According to r2SCAN+rVV10, Al2SbAs (space group I-42d) has a lattice thermal conductivity along a at 300 K by the Boltzmann equation in r2SCAN of 42.81 W/(m K), a lattice thermal conductivity along b at 300 K by the Boltzmann equation in r2SCAN of 42.81 W/(m K), a lattice thermal conductivity along c at 300 K by the Boltzmann equation in r2SCAN of 39.50 W/(m K), a free path beyond which half of the heat is carried at 300 K by the Boltzmann equation in r2SCAN of 405.9 nm, a mean lattice thermal conductivity with one isotope of each element at 300 K by the Boltzmann equation in r2SCAN of 42.57 W/(m K) and a share of the heat-carrying phonons' scattering that is by four-phonon collisions at 300 K by the Boltzmann equation in r2SCAN of 14.8 %.

According to DFT-r2SCAN, OsAs4 (space group C2/m) has a lattice thermal conductivity along a at 300 K by the Boltzmann equation in r2SCAN of 25.88 W/(m K), a lattice thermal conductivity along b at 300 K by the Boltzmann equation in r2SCAN of 31.09 W/(m K), a lattice thermal conductivity along c at 300 K by the Boltzmann equation in r2SCAN of 21.59 W/(m K), a free path beyond which half of the heat is carried at 300 K by the Boltzmann equation in r2SCAN of 89.0 nm, a mean lattice thermal conductivity with one isotope of each element at 300 K by the Boltzmann equation in r2SCAN of 26.53 W/(m K) and a share of the heat-carrying phonons' scattering that is by four-phonon collisions at 300 K by the Boltzmann equation in r2SCAN of 3.3 %.

According to r2SCAN+rVV10, ZnMgSe2 (space group P-4m2) has a lattice thermal conductivity along a at 300 K by the Boltzmann equation in r2SCAN of 15.90 W/(m K), a lattice thermal conductivity along b at 300 K by the Boltzmann equation in r2SCAN of 15.90 W/(m K), a lattice thermal conductivity along c at 300 K by the Boltzmann equation in r2SCAN of 13.97 W/(m K), a free path beyond which half of the heat is carried at 300 K by the Boltzmann equation in r2SCAN of 108.6 nm, a mean lattice thermal conductivity with one isotope of each element at 300 K by the Boltzmann equation in r2SCAN of 16.20 W/(m K) and a share of the heat-carrying phonons' scattering that is by four-phonon collisions at 300 K by the Boltzmann equation in r2SCAN of 17.6 %.

At the DFT-r2SCAN level, Ca2Hf7O16 (space group R-3) shows a lattice thermal conductivity along a at 300 K by the Boltzmann equation in r2SCAN of 4.74 W/(m K), a lattice thermal conductivity along b at 300 K by the Boltzmann equation in r2SCAN of 4.74 W/(m K), a lattice thermal conductivity along c at 300 K by the Boltzmann equation in r2SCAN of 4.77 W/(m K), a free path beyond which half of the heat is carried at 300 K by the Boltzmann equation in r2SCAN of 40.6 nm, a mean lattice thermal conductivity with one isotope of each element at 300 K by the Boltzmann equation in r2SCAN of 4.75 W/(m K) and a share of the heat-carrying phonons' scattering that is by four-phonon collisions at 300 K by the Boltzmann equation in r2SCAN of 4.3 %.

At the r2SCAN+rVV10 level, Y2SeS2 (space group Immm) shows a lattice thermal conductivity along a at 300 K by the Boltzmann equation in r2SCAN of 11.07 W/(m K), a lattice thermal conductivity along b at 300 K by the Boltzmann equation in r2SCAN of 8.47 W/(m K), a lattice thermal conductivity along c at 300 K by the Boltzmann equation in r2SCAN of 5.42 W/(m K), a free path beyond which half of the heat is carried at 300 K by the Boltzmann equation in r2SCAN of 30.5 nm, a mean lattice thermal conductivity with one isotope of each element at 300 K by the Boltzmann equation in r2SCAN of 8.41 W/(m K) and a share of the heat-carrying phonons' scattering that is by four-phonon collisions at 300 K by the Boltzmann equation in r2SCAN of 16.0 %.

According to DFT-r2SCAN, Gd2Sn2O7 (gadolinium stannate) (space group Fd-3m) (remark: without scattering by spins) has a lattice thermal conductivity along a at 300 K by the Boltzmann equation in r2SCAN of 4.06 W/(m K), a lattice thermal conductivity along b at 300 K by the Boltzmann equation in r2SCAN of 4.06 W/(m K), a lattice thermal conductivity along c at 300 K by the Boltzmann equation in r2SCAN of 4.06 W/(m K), a mean lattice thermal conductivity with one isotope of each element at 300 K by the Boltzmann equation in r2SCAN of 4.08 W/(m K) and a lattice thermal conductivity in its best direction at 300 K by the Boltzmann equation in r2SCAN of 4.06 W/(m K).

At the DFT-r2SCAN level, AlSr2O3F (space group P4/nmm) shows a lattice thermal conductivity along a at 300 K by the Boltzmann equation in r2SCAN of 8.55 W/(m K), a lattice thermal conductivity along b at 300 K by the Boltzmann equation in r2SCAN of 8.55 W/(m K), a lattice thermal conductivity along c at 300 K by the Boltzmann equation in r2SCAN of 2.89 W/(m K), a free path beyond which half of the heat is carried at 300 K by the Boltzmann equation in r2SCAN of 20.3 nm, a mean lattice thermal conductivity with one isotope of each element at 300 K by the Boltzmann equation in r2SCAN of 6.68 W/(m K) and a share of the heat-carrying phonons' scattering that is by four-phonon collisions at 300 K by the Boltzmann equation in r2SCAN of 8.6 %.

At the DFT-r2SCAN level, wulfenite (PbMoO4) (space group I41/a) shows a lattice thermal conductivity along a at 300 K by the Boltzmann equation in r2SCAN of 1.40 W/(m K), a lattice thermal conductivity along b at 300 K by the Boltzmann equation in r2SCAN of 1.40 W/(m K), a lattice thermal conductivity along c at 300 K by the Boltzmann equation in r2SCAN of 1.24 W/(m K), a free path beyond which half of the heat is carried at 300 K by the Boltzmann equation in r2SCAN of 4.3 nm, a mean lattice thermal conductivity with one isotope of each element at 300 K by the Boltzmann equation in r2SCAN of 1.35 W/(m K) and a share of the heat-carrying phonons' scattering that is by four-phonon collisions at 300 K by the Boltzmann equation in r2SCAN of 15.8 %. Measurements on it find a thermal conductivity of 1.5 W/(m K) (295 K, quoted from Pinnow et al.) and a thermal conductivity of 1.5 W/(m K) (along c).

At the DFT-r2SCAN level, scheelite-type lutetium orthovanadate (space group I4_1/a) shows a lattice thermal conductivity along a at 300 K by the Boltzmann equation in r2SCAN of 6.73 W/(m K), a lattice thermal conductivity along b at 300 K by the Boltzmann equation in r2SCAN of 6.73 W/(m K), a lattice thermal conductivity along c at 300 K by the Boltzmann equation in r2SCAN of 5.42 W/(m K), a free path beyond which half of the heat is carried at 300 K by the Boltzmann equation in r2SCAN of 34.2 nm, a mean lattice thermal conductivity with one isotope of each element at 300 K by the Boltzmann equation in r2SCAN of 6.30 W/(m K) and a share of the heat-carrying phonons' scattering that is by four-phonon collisions at 300 K by the Boltzmann equation in r2SCAN of 3.0 %. Experimentally, LuVO4 (I41/amd) has a thermal conductivity of 8 W/(m K) (single crystal, along c, undoped, approximate literature average). Experimentally, LuVO4 (zircon type, I41/amd) has a thermal conductivity of 7.96 W/(m K) (along a).

According to DFT-r2SCAN, URh2O6 (space group P4_2/mnm) has a lattice thermal conductivity along a at 300 K by the Boltzmann equation in r2SCAN of 21.04 W/(m K), a lattice thermal conductivity along b at 300 K by the Boltzmann equation in r2SCAN of 21.04 W/(m K), a lattice thermal conductivity along c at 300 K by the Boltzmann equation in r2SCAN of 23.51 W/(m K), a free path beyond which half of the heat is carried at 300 K by the Boltzmann equation in r2SCAN of 78.2 nm, a mean lattice thermal conductivity with one isotope of each element at 300 K by the Boltzmann equation in r2SCAN of 21.93 W/(m K) and a share of the heat-carrying phonons' scattering that is by four-phonon collisions at 300 K by the Boltzmann equation in r2SCAN of 2.7 %.

At the r2SCAN+rVV10 level, Rb2Sn2O3 (space group Pnma) shows a lattice thermal conductivity along a at 300 K by the Boltzmann equation in r2SCAN of 0.41 W/(m K), a lattice thermal conductivity along b at 300 K by the Boltzmann equation in r2SCAN of 1.96 W/(m K), a lattice thermal conductivity along c at 300 K by the Boltzmann equation in r2SCAN of 1.04 W/(m K), a free path beyond which half of the heat is carried at 300 K by the Boltzmann equation in r2SCAN of 15.8 nm, a mean lattice thermal conductivity with one isotope of each element at 300 K by the Boltzmann equation in r2SCAN of 1.14 W/(m K) and a share of the heat-carrying phonons' scattering that is by four-phonon collisions at 300 K by the Boltzmann equation in r2SCAN of 10.5 %.

At the r2SCAN+rVV10 level, Sc2ZnSe4 (space group Fd-3m) shows a lattice thermal conductivity along a at 300 K by the Boltzmann equation in r2SCAN of 6.81 W/(m K), a lattice thermal conductivity along b at 300 K by the Boltzmann equation in r2SCAN of 6.81 W/(m K), a lattice thermal conductivity along c at 300 K by the Boltzmann equation in r2SCAN of 6.81 W/(m K), a free path beyond which half of the heat is carried at 300 K by the Boltzmann equation in r2SCAN of 95.0 nm, a mean lattice thermal conductivity with one isotope of each element at 300 K by the Boltzmann equation in r2SCAN of 6.94 W/(m K) and a share of the heat-carrying phonons' scattering that is by four-phonon collisions at 300 K by the Boltzmann equation in r2SCAN of 7.8 %.

According to DFT-r2SCAN, HgMgSe2 (space group Pmn2_1) has a lattice thermal conductivity along a at 300 K by the Boltzmann equation in r2SCAN of 1.17 W/(m K), a lattice thermal conductivity along b at 300 K by the Boltzmann equation in r2SCAN of 0.50 W/(m K), a lattice thermal conductivity along c at 300 K by the Boltzmann equation in r2SCAN of 0.81 W/(m K), a free path beyond which half of the heat is carried at 300 K by the Boltzmann equation in r2SCAN of 8.5 nm, a mean lattice thermal conductivity with one isotope of each element at 300 K by the Boltzmann equation in r2SCAN of 0.84 W/(m K) and a share of the heat-carrying phonons' scattering that is by four-phonon collisions at 300 K by the Boltzmann equation in r2SCAN of 36.2 %.

According to r2SCAN+rVV10, RuAsTe (space group P2_1/c) has a lattice thermal conductivity along a at 300 K by the Boltzmann equation in r2SCAN of 23.31 W/(m K), a lattice thermal conductivity along b at 300 K by the Boltzmann equation in r2SCAN of 24.84 W/(m K), a lattice thermal conductivity along c at 300 K by the Boltzmann equation in r2SCAN of 25.62 W/(m K), a free path beyond which half of the heat is carried at 300 K by the Boltzmann equation in r2SCAN of 89.5 nm, a mean lattice thermal conductivity with one isotope of each element at 300 K by the Boltzmann equation in r2SCAN of 26.53 W/(m K) and a share of the heat-carrying phonons' scattering that is by four-phonon collisions at 300 K by the Boltzmann equation in r2SCAN of 2.9 %.

At the r2SCAN+rVV10 level, Cu2SiTe3 (space group Cc) shows a lattice thermal conductivity along a at 300 K by the Boltzmann equation in r2SCAN of 7.23 W/(m K), a lattice thermal conductivity along b at 300 K by the Boltzmann equation in r2SCAN of 6.78 W/(m K), a lattice thermal conductivity along c at 300 K by the Boltzmann equation in r2SCAN of 7.03 W/(m K), a free path beyond which half of the heat is carried at 300 K by the Boltzmann equation in r2SCAN of 152.4 nm, a mean lattice thermal conductivity with one isotope of each element at 300 K by the Boltzmann equation in r2SCAN of 7.10 W/(m K) and a share of the heat-carrying phonons' scattering that is by four-phonon collisions at 300 K by the Boltzmann equation in r2SCAN of 13.0 %.

According to DFT-r2SCAN, fergusonite lutetium niobate (space group C2/c) has a lattice thermal conductivity along a at 300 K by the Boltzmann equation in r2SCAN of 5.43 W/(m K), a lattice thermal conductivity along b at 300 K by the Boltzmann equation in r2SCAN of 4.04 W/(m K), a lattice thermal conductivity along c at 300 K by the Boltzmann equation in r2SCAN of 5.29 W/(m K), a free path beyond which half of the heat is carried at 300 K by the Boltzmann equation in r2SCAN of 19.7 nm, a mean lattice thermal conductivity with one isotope of each element at 300 K by the Boltzmann equation in r2SCAN of 4.95 W/(m K) and a share of the heat-carrying phonons' scattering that is by four-phonon collisions at 300 K by the Boltzmann equation in r2SCAN of 7.0 %.